DFT results

Zr2Se3S3, sheet, -1% biaxial strain in its plane by DFT-LDA → mean nearest-neighbour (NN) spacing 2.405 angstrom, z_max − z_min of the atomic positions 6.259 angstrom, distance from selenium to the closest atom in its first coordination shell 2.257 angstrom, longest Se–X distance (X = first-shell neighbor) 2.759 angstrom
gamma-P3N5 (Imm2), -3.6% biaxial strain in the (001) plane by DFT-LDA → unit cell dimension a 2.516 angstrom, b lattice parameter 12.34 angstrom, unit-cell parameter c 4.409 angstrom, density 3.953 g/cc, mean nearest-neighbour (NN) spacing 1.650 angstrom, distance from nitrogen to the closest atom in its first coordination shell 1.561 angstrom; vs lab value: P3N5 (Imm2): a = 2.613, b = 12.872, c = 4.4 Å (diffraction, on the paper's own axes); unstrained P3N5 (γ, Imm2): density = 3.65 g/cm³
zincblende BSb by GW (G₀W₀@PBEsol) → calculated band gap 1.1 eV
BiInTe3, 2D form by HSE06+D4 → calculated smallest direct gap 1.539 eV
FeMgO2 (C2/m) by GGA-PBEsol (remark: not the ground state) → magnetization M 0.0 μB per atom
Mg2CdZn5Se8 (R3m), -3% biaxial strain in the (0001) plane by GGA-PBE → ε_zz (z normal to the (0001) plane) 2.038 %
Fe3Ti (P4/mmm) by LAK (remark: doubtful) → mean density of states in a window of roughly ±0.2 eV centred on E_F 0.530 states/eV per atom, average band velocity magnitude at E_F 3.870 10⁵ m/s, spin polarization around the Fermi energy -45.18 %, maximum local spin moment 2.737 μ_B
Li2BiVO6 (P4/m), at 6 GPa by GGA-PBE (remark: doubtful) → mean density of states in a window of roughly ±0.2 eV centred on E_F 0.116 states/eV per atom
Al12Mo2NbTa (Pmmm) by GGA-PBEsol → cell volume per atom 15 Å^3/atom
Pb2ZrTiO6 (P4/mmm), at 6 GPa by GGA-PBE → cell volume per atom 13 Å^3/atom
InAlPSb (Pmm2) by GGA-PBE → density 4.373 g/cc, mean nearest-neighbour (NN) spacing 2.550 angstrom, unit cell dimension a 4.245 angstrom, b lattice parameter 4.322 angstrom, unit-cell parameter c 6.096 angstrom, mean Al-site bond distance (CN = 4) 2.561 angstrom
IMg2P (P3m1), constrained to the Mg2PBr lattice by GGA-PBE → static dielectric constant 11